When the (100) surface plane of SnI₂ (tin(II) iodide) (space group C2/m, monoclinic) (I termination above Sn, from the bulk band edges) is calculated with DFT-HSE06, the E_vac − E_VBM is 6.17 eV. In the lab, SnI2 (C2/m) shows an ionisation energy of 5.64 eV (film, UPS). When the (001) surface plane of La₃NbO₇ (space group Cmcm, orthorhombic) (2 O termination above LaNb, from the bulk band edges) is calculated with DFT-r2SCAN, the E_vac − E_VBM is 6.09 eV. When the (112) surface of LiScF4 (space group I41/a) (ending in F over F and F, from the bulk band edges) is calculated with DFT-HSE06, the E_vac − E_VBM is 10.71 eV. When the (201) surface plane of Ba₄MnGa₂S₆F₄ (space group Cmce, orthorhombic) (S termination above Ga, from the bulk band edges) is calculated with DFT-HSE06, the E_vac − E_VBM is 5.28 eV. When the (110) surface plane of BaMg₂Ti₂O₇ (space group Imm2, orthorhombic) (a half-occupied layer of O termination above Ba, from the bulk band edges) is calculated with DFT-HSE06, the E_vac − E_VBM is 4.77 eV. We ran DFT-HSE06 on the (110) surface plane of Tb₃Cu₃Sb₄ (space group I4̄3d, cubic) (a half-occupied layer of Sb termination above TbCu, from the bulk band edges) (remark: 4f levels left out) and found that its E_vac − E_VBM is 4.92 eV. We ran DFT-HSE06 on the (110) surface plane of Sr₃Ga₂As₄ (space group C2/c, monoclinic) (As termination above Ga, from the bulk band edges) and found that its E_vac − E_VBM is 3.74 eV. When the (001) surface plane of Ho₂Zn(SO₄)₂(TeO₃)₂ (space group P1̄, triclinic) (Ho termination above O, from the bulk band edges) is calculated with DFT-HSE06 (remark: 4f levels left out), the E_vac − E_VBM is 8.62 eV. When the (110) surface plane of Sn₂OF₂ (space group C2/m, monoclinic) (F termination above Sn, from the bulk band edges) is calculated with r²SCAN+rVV10, the E_vac − E_VBM is 5.43 eV. We ran DFT-r2SCAN on the (10-1) surface of BiAl(BO3)2 (space group C2) (ending in O over O, from the bulk band edges) and found that its E_vac − E_VBM is 8.55 eV. When the (011) surface plane of CuNi₂(PO₄)₂ (space group P2₁/c, monoclinic) (Ni termination above a half-occupied layer of O and O, from the bulk band edges) is calculated with DFT-HSE06, the E_vac − E_VBM is 7.52 eV. We ran r²SCAN+rVV10 on the (100) surface plane of CsEuBr₃ (cesium europium bromide) (space group Pnma, orthorhombic) (2 Br termination above Cs, from the bulk band edges) and found that its E_vac − E_VBM is 3.74 eV. When the (100) surface plane of orthorhombic barium digermanide (Ba termination above Ge, from the bulk band edges) is calculated with DFT-r2SCAN, the E_vac − E_VBM is 2.79 eV. We ran DFT-r2SCAN on the (001) surface plane of monoclinic Sr₂CdWO₆ (a half-occupied layer of Sr termination above O, from the bulk band edges) and found that its E_vac − E_VBM is 4.23 eV. We ran r²SCAN+U on the (21-30) surface of MnInO3 (space group P63cm) (ending in half a plane of O over 0.5 Mn (out of MnInO), half a plane of O, Mn0.5InO2 (out of MnInO3) and MnInO3, from the bulk band edges) and found that its E_vac − E_VBM is 5.58 eV. We ran DFT-r2SCAN on the (101̄1) surface plane of CaZrO₃ (calcium zirconate) (space group R3̄c, rhombohedral) (O termination above Zr, from the bulk band edges) and found that its E_vac − E_VBM is 6.91 eV.